B1WC run on KBrF6 (R-3m) finished: theoretical E_g^dir = 5.007 eV
SCAN+rVV10 run on SrAg6Si2 (strontium silver silicide) (#123), on the lattice of CaAg6Si2 finished: electronic density of states near the Fermi level (within about 0.2 eV) = 0.270 states/eV per atom
r²SCAN+rVV10 run on TiSn3SSe7 (#6), -0.8% biaxial strain in the (001) plane finished: theoretical band-gap energy = 0.00 eV
rev-vdW-DF2 run on rhombohedral diarsenic tritelluride, +2.25% biaxial strain in the (0001) plane, other dimensions held (remark: doubtful: the gap is so narrow that the bands may be crossed or inverted) finished: theoretical band-gap energy = 0.02 eV [measured: unstrained As2Te3 (amorphous): optical gap = 0.82 eV (298 K, Tauc gap)]
PBEsol run on NaBeAs (sodium beryllium arsenide) (#194), -2% biaxial strain in the (10-10) plane finished: strain energy = 5.974 meV per atom, mean in-plane normal stress in the tension-positive convention = -2.402 GPa
rev-vdW-DF2 run on In3Ag2Co2Sb3 (indium silver cobalt antimonide) (#156) finished: volume per atom = 22.1 Å^3/atom
MEAM (force field) run on Pt5Cu7 intermetallic (#8), +1.5% biaxial strain in the (001) plane finished: volume per atom = 13.4 Å^3/atom
LDA run on CdHfRh4Zn2 intermetallic (#123) finished: electronic density of states near the Fermi level (within about 0.2 eV) = 0.385 states/eV per atom
HSE06 run on chalcopyrite zinc germanium diarsenide (#122) finished: volume per atom = 22.7 Å^3/atom [measured: volume = 22.40 Å³/atom (diffraction)]
r²SCAN run on Ti2Al3Co3 (R-3m) finished: ΔH_f = -0.27 eV atom⁻¹
SCAN run on zinc-blende Si0.5Sn0.5 (remark: doubtful: it includes the strain energy of another functional's geometry) finished: ΔE relative to P3m1 = 4.12 meV per atom
r²SCAN run on Ag2S (C2/m), on the lattice of In2S finished: ⟨d_NN⟩ = 2.548 Å, mean radius of the first coordination shell around the silver site = 2.637 Å
LDA run on PdAuP2 (palladium gold phosphide) (#164), at 2 GPa finished: theoretical band-gap energy = 0.00 eV
HSE06+D3 run on C16H11N3 (#2), at 3 GPa finished: theoretical band-gap energy = 2.29 eV
MACE-MPA-0 (machine-learned potential) run on BaHfSb2O8 (#12) finished: volume per atom = 18.2 Å^3/atom
LDA run on In5Ga3N4As4 (#160) finished: electronic density of states near the Fermi level (within about 0.4 eV) = 0.098 states/eV per atom
EAM (force field) run on CoAg6Al intermetallic (#123), +0.75% biaxial strain in the (001) plane finished: strain energy = 0.580 meV per atom, mean in-plane normal stress in the tension-positive convention = 0.745 GPa
PBEsol run on TiNi2Pt (P4/mmm) finished: electronic density of states near the Fermi level (within about 0.2 eV) = 0.331 states/eV per atom, average v_F = 2.388 10⁵ m/s
r²SCAN run on α-germanium(II) selenide (#62), -0.75% uniaxial strain along [010] finished: direction-averaged hole mass m_h (harmonic mean) = 0.982 m0
BEEF-vdW run on Y4PdCu2Zn intermetallic (#166) finished: ΔH_f = -0.45 eV atom⁻¹
r²SCAN run on bismuth monotelluride (BiTe) (#194) finished: electronic density of states near the Fermi level (within about 0.4 eV) = 0.611 states/eV per atom, energy relative to the rock-salt phase = 59.52 meV per atom
HSE06 run on Ca2MnO4 (I4/mmm) (remark: not the ground state) finished: volume per atom = 11.5 Å^3/atom
PBEsol run on CoRh3Cu4Al8 intermetallic (#44), +1.5% biaxial strain in the (001) plane, other dimensions held finished: electronic density of states near the Fermi level (within about 0.4 eV) = 0.139 states/eV per atom, strain energy = 6.621 meV per atom, mean in-plane normal stress in the tension-positive convention = 5.801 GPa
SCAN+rVV10 run on magnesium metagermanate (MgGeO3) (#11) finished: direction-averaged hole mass m_h (harmonic mean) = 3.126 m0
LDA run on Ta2W3Mo2 (R-3m), +2% biaxial strain in the (0001) plane finished: volume per atom = 16.1 Å^3/atom
r²SCAN run on LaAu2ZnIn intermetallic (#129) finished: volume per atom = 22.7 Å^3/atom
vdW-DF-cx run on Ba2IrRhTa2F2 (P-4m2) (remark: doubtful: it includes the strain energy of another functional's geometry) finished: ΔH_f = -1.18 eV atom⁻¹
LDA run on TlCoF6 (thallium cobalt fluoride) (#148) finished: spin polarization around the Fermi energy = -97.31 %, max. atomic spin moment m_s = 2.997 μB
AM05 run on MoMnNi2 intermetallic (#139) finished: volume per atom = 11.6 Å^3/atom
r²SCAN+rVV10 run on SnGeS3 (P-31m) finished: B_0 = 33 GPa
LAK run on TaNb2VN4 (tantalum niobium vanadium nitride) (#25), at 3 GPa finished: volume per atom = 10.5 Å^3/atom
BEEF-vdW run on Li2SnS2Se (#36) finished: direction-averaged hole mass m_h (harmonic mean) = 0.776 m0